Calculated properties

As measured, CrCl3 (R-3) has an ordered moment of 2.86 μB (single crystal, for Cr, 5.5 K, single-crystal neutron diffraction). As measured, CrCl3 (phase not stated) has a saturation magnetisation of 0.388 T (1.5 K). DFT (PBE) gives chromium(III) chloride (Pm3̄m) a maximum on-site magnetic moment of 2.58 Bohr magnetons, a magnetic polarization J of 0.00 T and an energy by which FM order is favored over the best competing order of -85.6 meV per magnetic atom.
r2SCAN+U predicts that LiVO2 (C2/m) has a maximum on-site magnetic moment of 1.48 Bohr magnetons, a magnetic polarization J of 0.00 T and an energy by which FM order is favored over the best competing order of -57 meV per magnetic atom.
r2SCAN+U gives Fe₃CaO₆ (R3) a maximum on-site magnetic moment of 3.95 Bohr magnetons, a magnetic polarization J of 0.44 T and an energy by which FM order is favored over the best competing order of -131 meV per magnetic atom.
r2SCAN+U predicts that Rh₃NiBaO₈ (R3̄m) (remark: the magnetic order is undecided) has a maximum on-site magnetic moment of 1.56 Bohr magnetons, a magnetic polarization J of 0.00 T, a Fermi-level spin polarization magnitude of 0.0 % and an energy by which FM order is favored over the best competing order of -45 meV per magnetic atom.
r2SCAN+U gives NiMn₂B₂O₆ (Pnn2) a maximum on-site magnetic moment of 4.23 Bohr magnetons, a magnetic polarization J of 0.21 T and an energy by which FM order is favored over the best competing order of -18 meV per magnetic atom.
DFT (PBE) gives TcCe₂Si₃ (P6/mmm) a maximum on-site magnetic moment of 0.35 Bohr magnetons, a magnetic polarization J of 0.00 T, a Fermi-level spin polarization magnitude of 0.0 % and an energy by which FM order is favored over the best competing order of -1 meV per magnetic atom.
DFT (PBE) predicts that V2(BO3)(CO3) (R32) has a maximum on-site magnetic moment of 1.88 Bohr magnetons, a magnetic polarization J of 0.61 T, a Fermi-level spin polarization magnitude of 100 % and an energy by which FM order is favored over the best competing order of 11 meV per magnetic atom.
r2SCAN meta-GGA predicts that NiMnS4 (P21/c) (remark: the magnetic order is undecided) has a maximum on-site magnetic moment of 4.22 Bohr magnetons, a magnetic polarization J of 0.35 T and a Fermi-level spin polarization magnitude of 100 %.
r2SCAN+U gives CrKCl₃ (Pbam) a maximum on-site magnetic moment of 3.48 Bohr magnetons, a magnetic polarization J of 0.38 T and an energy by which FM order is favored over the best competing order of 12.2 meV per magnetic atom.
r2SCAN+U+rVV10 predicts that CrK₃Cl₅ (Cmcm) has a maximum on-site magnetic moment of 3.51 Bohr magnetons, a magnetic polarization J of 0.00 T and an energy by which FM order is favored over the best competing order of -5.7 meV per magnetic atom.
r2SCAN meta-GGA predicts that NbSeBr (R3m) (remark: the magnetic order is undecided) has a maximum on-site magnetic moment of 0.46 Bohr magnetons, a magnetic polarization J of 0.08 T and an energy by which FM order is favored over the best competing order of 0.0 meV per magnetic atom.
DFT (PBE) gives Re₂CrO₆ (P4₂/mnm) a maximum on-site magnetic moment of 1.97 Bohr magnetons, a magnetic polarization J of 0.00 T, a Fermi-level spin polarization magnitude of 0.0 % and an energy by which FM order is favored over the best competing order of -32 meV per magnetic atom.
r2SCAN meta-GGA gives NiFeZr₂Si₂ (P6̄2m) a maximum on-site magnetic moment of 2.64 Bohr magnetons, a magnetic polarization J of 0.00 T, a Fermi-level spin polarization magnitude of 0.0 % and an energy by which FM order is favored over the best competing order of -12 meV per magnetic atom.
r2SCAN meta-GGA gives U₄K₃O₁₃ (I4/mmm) a maximum on-site magnetic moment of 0.44 Bohr magnetons, a magnetic polarization J of 0.00 T, a Fermi-level spin polarization magnitude of 0.0 % and an energy by which FM order is favored over the best competing order of -1 meV per magnetic atom.
r2SCAN meta-GGA gives Co2AlB2 (Cmmm) a maximum on-site magnetic moment of 0.52 Bohr magnetons, a magnetic polarization J of 0.00 T, a Fermi-level spin polarization magnitude of 0.0 % and an energy by which FM order is favored over the best competing order of -4 meV per magnetic atom.
r2SCAN+rVV10 gives Cr₃CsTe₃ (P6₃/m) a maximum on-site magnetic moment of 3.44 Bohr magnetons and a magnetic polarization J of 0.00 T.
r2SCAN+rVV10 gives VP₂O₇ (Fdd2) a maximum on-site magnetic moment of 0.70 Bohr magnetons, a magnetic polarization J of 0.00 T and an energy by which FM order is favored over the best competing order of -1 meV per magnetic atom.
As measured, V2O3 (C2/c) has an ordered moment of 1.2 μB (for V, neutron diffraction). r2SCANh predicts that V2O3 (Ibca) has a maximum on-site magnetic moment of 1.55 Bohr magnetons, a magnetic polarization J of 0.45 T and an energy by which FM order is favored over the best competing order of -7 meV per magnetic atom.
r2SCAN+U predicts that KVWBr6 (P312) (remark: the magnetic order is undecided) has a maximum on-site magnetic moment of 2.61 Bohr magnetons, a magnetic polarization J of 0.24 T and an energy by which FM order is favored over the best competing order of -0.1 meV per magnetic atom.
r2SCAN+U gives Fe₂Co₂Sr₅O₁₁ (Cm) a maximum on-site magnetic moment of 3.72 Bohr magnetons, a magnetic polarization J of 0.00 T and an energy by which FM order is favored over the best competing order of -142 meV per magnetic atom.
r2SCAN meta-GGA predicts that Os₂U₂C (Pmmm) has a maximum on-site magnetic moment of 1.46 Bohr magnetons, a magnetic polarization J of 0.00 T, a Fermi-level spin polarization magnitude of 0.0 % and an energy by which FM order is favored over the best competing order of -52 meV per magnetic atom.
r2SCAN+U+rVV10 gives CrRbI₃ (P1̄) a maximum on-site magnetic moment of 3.74 Bohr magnetons, a magnetic polarization J of 0.00 T and an energy by which FM order is favored over the best competing order of -1 meV per magnetic atom.
r2SCAN+rVV10 gives FeCuRbS₂ (I4̄m2) a maximum on-site magnetic moment of 3.09 Bohr magnetons, a magnetic polarization J of 0.00 T and an energy by which FM order is favored over the best competing order of -25 meV per magnetic atom.
r2SCAN meta-GGA predicts that CsNiO (Cmcm) has a maximum on-site magnetic moment of 0.63 Bohr magnetons, a magnetic polarization J of 0.00 T and an energy by which FM order is favored over the best competing order of -12 meV per magnetic atom.
HSE06 hybrid DFT gives Rb2NaYbF6 (Fm-3m) a maximum on-site magnetic moment of 0.98 Bohr magnetons, a magnetic polarization J of 0.07 T and an energy by which FM order is favored over the best competing order of 0.0 meV per magnetic atom.
r2SCAN+rVV10 gives NiMgCs₂Cl₆ (P3̄m1) a maximum on-site magnetic moment of 1.60 Bohr magnetons, a magnetic polarization J of 0.00 T and an energy by which FM order is favored over the best competing order of -1 meV per magnetic atom.
r2SCAN meta-GGA gives Tc₂LaRbO₆ (Fm3̄m) a maximum on-site magnetic moment of 1.43 Bohr magnetons, a magnetic polarization J of 0.00 T and an energy by which FM order is favored over the best competing order of -426 meV per magnetic atom.
DFT (PBE) gives tetravanadium heptoxide (I4̄) a maximum on-site magnetic moment of 0.70 Bohr magnetons, a magnetic polarization J of 0.00 T, a Fermi-level spin polarization magnitude of 0.0 % and an energy by which FM order is favored over the best competing order of -3 meV per magnetic atom.
DFT (PBE) predicts that Os₂KO₆ (C2/m) has a maximum on-site magnetic moment of 0.16 Bohr magnetons, a magnetic polarization J of 0.00 T and an energy by which FM order is favored over the best competing order of -1 meV per magnetic atom.
r2SCAN meta-GGA gives Nb₃LaO₆ (Immm) a maximum on-site magnetic moment of 0.27 Bohr magnetons, a magnetic polarization J of 0.09 T, a Fermi-level spin polarization magnitude of 86 % and an energy by which FM order is favored over the best competing order of 4 meV per magnetic atom.
r2SCAN meta-GGA gives Cs₂O₇Cl (Imm2) (remark: the magnetic order is undecided) a maximum on-site magnetic moment of 0.30 Bohr magnetons, a magnetic polarization J of 0.06 T and an energy by which FM order is favored over the best competing order of 0.0 meV per magnetic atom.
r2SCAN meta-GGA gives V₂TaC₂P (P6₃/mmc) a maximum on-site magnetic moment of 0.34 Bohr magnetons, a magnetic polarization J of 0.00 T, a Fermi-level spin polarization magnitude of 0.0 % and an energy by which FM order is favored over the best competing order of 0.0 meV per magnetic atom.